Formula  Symmetry  System  Functional  Remark  Result  expt.
cadmium iodide  -  2D form, +2% biaxial strain in its plane  DFT-LDA  -  electron effective mass 0.43 electron masses  -
MoNi3Ge2Si2  Pm  -  MACE-MPA-0 (machine-learned potential)  -  shear modulus (Hill average) 65.39 GPa; Young's modulus (Hill average) 170.1 GPa  -
cubic perovskite BaNbO3  Pm-3m  +1.5% uniaxial strain along [110], other dimensions held  CHGNet 0.3.0 (machine-learned potential)  -  energy relative to the unstrained cell 2.082 meV/atom; uniaxial stress, positive in tension 2.966 GPa  -
tetragonal strontium stannate  -  +3% biaxial strain in the (100) plane  DFT (PBEsol)  doubtful  hole mass (harmonic mean over directions) 1.730 m_e  -
BiScSTe$_{2}$  -  2D form, +2% biaxial strain in its plane  r2SCAN meta-GGA  -  mean distance to the nearest neighbour 2.919 Å; height between the outermost atoms 6.670 Å; shortest distance from S to its first shell of neighbours 2.853 Å; longest distance from S to its first shell of neighbours 3.055 Å  -
chalcopyrite CuBS$_{2}$  -  -1.2% biaxial strain in the (001) plane  DFT (PBEsol)  -  lowest optical phonon at the zone centre (negative if imaginary) 104.0 cm⁻¹; mean electronic relative permittivity 8.616; long-wavelength refractive index (mean over directions) 2.935  -
Hf$_{2}$ZrCN$_{2}$  C2, #5  +2.4% biaxial strain in the (001) plane  SevenNet-0 (machine-learned potential)  -  volume 13 Å³ per atom  -
shandite-type Ni3Sn2S2  R-3m  at 20 GPa  MACE-MPA-0 (machine-learned potential)  -  volume 14 Å³ per atom  Ni3Sn2S2 (R-3m) at ambient pressure: volume = 16.25 Å³/atom (diffraction)